First-principles data

Calculations on RuFeS4 [P2/m] (+0.5% biaxial strain in the (010) plane) with SevenNet-l3i5 (machine-learned potential) yield a cell volume per atom of 14.5 Å3/atom. With PBE, we obtain for Ge3Sn [C2/m] a cell volume per atom of 26.9 Å3/atom. With PBE+D3(BJ), we obtain for ScIn2P2As [P-6m2] a cell volume per atom of 27.0 Å3/atom. With PET-OMAD-S (machine-learned potential), we obtain for Mg2ZrTiS6 [R3] (-1% uniaxial strain along [11-20]) a cell volume per atom of 19.6 Å3/atom. Calculations on KLaHf2O6 [Pmm2] with r2SCAN yield a cell volume per atom of 13.7 Å3/atom. With r2SCAN, we obtain for TiW2CN2 [P-6m2] a cell volume per atom of 10.1 Å3/atom. With PBE, we obtain for Nb3Mo3CuAl [R3] a cell volume per atom of 16.1 Å3/atom. With PBEsol, we obtain for PbVO3 [P4mm] (+1.6% biaxial strain in the (110) plane) a cell volume per atom of 13.6 Å3/atom. In experiments on unstrained PbVO3 (P4mm), the volume is 13.53 Å³/atom (300 K, diffraction). With MACE-MPA-0 (machine-learned potential), we obtain for Hf3ZrO8 [I-42m] a cell volume per atom of 11.4 Å3/atom. Calculations on SbSBr (antimony sulfide bromide) [Pnma] with rev-vdW-DF2 yield a cell volume per atom of 26.6 Å3/atom. In the lab, it shows a volume of 26.75 Å³/atom (diffraction). Calculations on Ba3Ti2SnO9 [Cmmm] (-2.4% uniaxial strain along [100]) with PBE yield a cell volume per atom of 13.3 Å3/atom. With GFN1-xTB (tight binding), we obtain for SiC (carborundum) [Imm2] a cell volume per atom of 11.5 Å3/atom. In experiments on SiC (R3m), the volume is 10.33 Å³/atom (diffraction). Calculations on MgCdZnO3 [Cm] with SevenNet-l3i5 (machine-learned potential) yield a cell volume per atom of 13.7 Å3/atom. With r2SCAN, we obtain for In5P4As [I-4] a cell volume per atom of 26.3 Å3/atom. Calculations on skutterudite SrOs4Sb12 with PBE yield a cell volume per atom of 24.8 Å3/atom. Calculations on PdPtAl4 [R-3m] (at 7.5 GPa) with PBEsol yield a cell volume per atom of 16.2 Å3/atom.